Calculated properties

Sc$_{3}$Zr (P$\bar{6}$m2, #187), (11$\bar{2}$0)-oriented surface, 4.9-Å-thick slab | HSE06 | electron work function 3.16 eV
SrTl$_{3}$, (111) slab, ca. 8 Å thick, outermost strontium exchanged for calcium | LDA+SOC | electron work function 3.77 eV
ScTiIrNi (F-43m), (110) surface, 10.9 Å film | r2SCAN | electron work function 3.86 eV
RhCu$_{5}$ (Cmmm, #65), (100)-oriented surface, 5.5-Å-thick slab | PBEsol | electron work function 4.96 eV
Mg5Pt6Al (Immm), (001) surface, 12.4 Å film | PBEsol | electron work function 4.16 eV
Y$_{2}$Sc$_{2}$AlN$_{5}$ (C2/m, #12), (100)-oriented surface, 4.7-Å-thick slab | r²SCAN+SOC (remark: doubtful) | electron work function 3.00 eV
MgNbOsGa (F$\bar{4}$3m, #216), (110)-oriented surface, 15.5-Å-thick slab | HSE06 (remark: doubtful) | electron work function 4.24 eV
Pd4Cu3Ga2, (10-10) film, about 7 Å thick (on the ordered crystal's own axes), with Mn for the outermost Cu | HISS | electron work function 4.27 eV
LaCuIn (P$\bar{6}$2m, #189), (10$\bar{1}$0)-oriented surface, 6.4-Å-thick slab | r2SCAN | electron work function 2.65 eV
Zr2TiRuN4 (P21/m), (010) surface, 8.0 Å film | EV93 | electron work function 2.84 eV
Mo$_{2}$GaC (R3m, #160), (11$\bar{2}$0)-oriented surface, 4.5-Å-thick slab | HSE06 | electron work function 4.07 eV
Ru$_{2}$Ni$_{2}$Cu$_{3}$ (R3m, #160), (11$\bar{2}$0)-oriented surface, 5.1-Å-thick slab | HSE06 (remark: doubtful: the cells may be in different spin or electronic states, so their differences needn't come from the stated change) | electron work function 4.33 eV
SrScP, (100) slab, thickness: approx. 10 Å, indexing: ordered cell, substitution: Sn for outermost Sc | EV93 | electron work function 2.83 eV
VHf3NbC5, (010) film, about 9 Å thick (on the ordered crystal's own axes), with W for the outermost Nb | HISS | electron work function 3.68 eV
Ag$_{4}$Al$_{3}$ (Immm, #71), (100)-oriented surface, 4.6-Å-thick slab | LDA | electron work function 4.58 eV
BaCaPt (P4/nmm, #129), (100)-oriented surface, 9.4-Å-thick slab | r²SCAN+rVV10 | electron work function 2.62 eV
VPd (Pnma), (110) surface, 5.9 Å film | r2SCAN (remark: doubtful: the cells may be in different spin or electronic states, so their differences needn't come from the stated change) | electron work function 4.24 eV
Ti$_{6}$C$_{2}$N (P4$_{2}$/mnm, #136), (101)-oriented surface, 8.7-Å-thick slab | MS-PBEl | electron work function 3.20 eV
TaCu (P4/nmm), (101) surface, 10.4 Å film | rVV10 | electron work function 4.79 eV
GaSF (R3m, #160), 2D sheet, 4 ML | r²SCAN+D3(BJ) (remark: doubtful) | electron work function 2.85 eV
Ti$_{4}$IrRh (P4/mmm, #123), (101)-oriented surface, 11.6-Å-thick slab | r²SCAN+SOC | electron work function 3.29 eV
Ca3Mg2In3 (Immm), (010) surface, 4.9 Å film | LDA | electron work function 1.95 eV
Sc$_{3}$Ir$_{2}$Cu (Cmmm, #65), (100)-oriented surface, 4.6-Å-thick slab | r2SCAN | electron work function 3.37 eV
La$_{8}$Ag$_{2}$Al (C2/m, #12), (110)-oriented surface, 4.9-Å-thick slab | PBEsol | electron work function 2.96 eV
SrAg2GaGe (I4mm), (100) surface, 9.0 Å film | OFR2 | electron work function 3.50 eV
SrAgCu2Sb2 (P-3m1), (10-10) surface, 3.8 Å film | r2SCAN (remark: doubtful) | electron work function 4.21 eV
Zr2Pd3NiAl2 (P3m1), (11-20) surface, 6.3 Å film | r2SCAN | electron work function 4.35 eV
ordered SrMg$_{0.5}$Zn$_{0.5}$ (R3m, #160), (11$\bar{2}$0)-oriented surface, 7.1-Å-thick slab | WC | electron work function 1.77 eV
titanium(IV) telluride (P6$_{3}$mc, #186), 2D sheet, 3 ML | r²SCAN+D3(BJ) | electron work function 4.97 eV [measured: TiTe2 (1T-CdI2 type, P-3m1): work function = 5.5 eV ((001) face, very-low-energy electron diffraction)]
La$_{2}$Fe$_{2}$O$_{3}$S$_{2}$ (I4/mmm, #139), (100)-oriented surface, 7.9-Å-thick slab | PBEsol | electron work function 3.49 eV
GeTiTe3, sheet | LDA (remark: doubtful) | electron work function 4.80 eV
uranium trisilicide (Pm$\bar{3}$m, #221), (311)-oriented surface, 12.0-Å-thick slab | HSEsol | electron work function 4.13 eV